stibnite antimony trisulfide in Pnma, orthorhombic was studied in r2SCAN+rVV10, where its bulk modulus equals 29 GPa. Experiment gives it a bulk modulus of 27.2 GPa (300 K, synchrotron powder XRD).
Within r2SCAN, triclinic Hf3 N6 W1 in P1̄, triclinic (no spin) is found to have a density of 10.81 g/cm³ and a cohesive energy of 6.98 eV/atom.
triclinic Gd1 O4 Zr1 in P1̄, triclinic was studied in r2SCAN (remark: the magnetic order is undecided), where its largest atomic moment equals 6.88 μB, its magnetisation equals 0.05 T and its lead of parallel spins over the best other order equals -4 meV per magnetic atom.
Within r2SCAN+rVV10, Sn3Bi2 in P-3m1 is found to have an energy of formation of 0.01 eV per atom.